DFT results

crystal & space group & case & measured & theory & remark & result \\
\hline
Hf₅CN₄ & R-3m & -1.5% biaxial strain in the (0001) plane & - & GGA-PBE & - & electronic density of states near the Fermi level (within about 0.2 eV) 0.274 states/eV per atom; E(ε) − E(0) 8.468 meV/atom; average in-plane stress (σxx + σyy)/2 (tensile > 0) -7.568 GPa \\
ZrWO₅ & I4mm & - & - & r²SCAN & - & mean atomic volume 19.6 A^3/atom \\
VGe3 & Pm-3n & - & - & PW91 & - & E_form 0.22 eV/atom \\
rhombohedral perovskite cesium germanium chloride & - & on the lattice of CsGeBr3 & - & GGA-PBEsol & - & C33 9.07 GPa; C44 7.03 GPa; polycrystalline longitudinal elastic wave velocity vl 1.899 km s⁻¹; polycrystalline transverse sound velocity 1.242 km s⁻¹; Debye temperature from elastic constants 126.3 K \\
BaSb₂Te₄ & - & two-dimensional structure & - & GGA-PBEsol & - & VBM depth below vacuum 5.35 eV \\
glaserite K₃NaS₂O₈ & - & - & - & SevenNet-0+D3(BJ) (machine-learned potential) & - & C44 17.62 GPa; VRH Poisson's ratio 0.260; polycrystalline longitudinal elastic wave velocity vl 4.896 km s⁻¹; polycrystalline transverse sound velocity 2.787 km s⁻¹; Debye temperature from elastic constants 377.3 K \\
Hf₅TaN₆ & Amm2 & +1.6% biaxial strain in the (001) plane & - & GGA-PBE & - & electronic density of states near the Fermi level (within about 0.4 eV) 0.301 states/eV per atom; E(ε) − E(0) 10.44 meV/atom; average in-plane stress (σxx + σyy)/2 (tensile > 0) 8.944 GPa \\
lithium bismuthate & R-3c & - & - & GGA-PBEsol & without LO-TO splitting & highest phonon wavenumber at q = 0 (without LO–TO splitting) 617 cm^-1 \\
TaNb3N4 & R-3m & at 3 GPa & - & r²SCAN & - & mean atomic volume 10.6 A^3/atom \\
β-silicon nitride & - & +2.4% uniaxial strain along [1-100] & unstrained Si3N4 (P63/m): volume 10.39 Å³/atom (150 K, diffraction) & r²SCAN & - & mean atomic volume 10.5 A^3/atom \\
zirconium disulfide & P2₁/c & -1.2% biaxial strain in the (001) plane & unstrained ZrS2 (phase not stated): density 3.87 g/cm³ (hexagonal) & GGA-PBEsol & - & length of lattice vector a 5.971 Å; b-axis length 6.270 Å; c 6.370 Å; density 4.378 g/cm3; mean NN distance 2.507 Å; minimum distance from Zr to its nearest neighbors 2.456 Å \\
barium disulfide & C2/c & +6.75% shear strain between [100] and [010] & - & r²SCAN & doubtful & me* 0.47 m₀ \\
Al2S2Te & I41md & - & - & SevenNet-0 (machine-learned potential) & - & GH 14.78 GPa; E_VRH 35.57 GPa; C11 45.90 GPa; C12 7.43 GPa; C13 10.01 GPa; C33 34.09 GPa \\
YScTa₂O₈ & P2 & +0.8% biaxial strain in the (001) plane & - & GGA-PBE & doubtful & me* 1.95 m₀ \\
cubic lead zirconate & Pm-3m & - & a = 4.16 Å (cubic perovskite, paraelectric, 523 K), density 7.9826 g/cm³ (cubic perovskite, 520 K, X-ray density from lattice constant) & GGA-PBEsol & - & length of lattice vector a 4.140 Å; density 8.105 g/cm3; mean NN distance 2.242 Å \\
Ruddlesden-Popper SrGd₂Al₂O₇ & - & - & - & PBE+U & - & E_form -3.61 eV/atom \\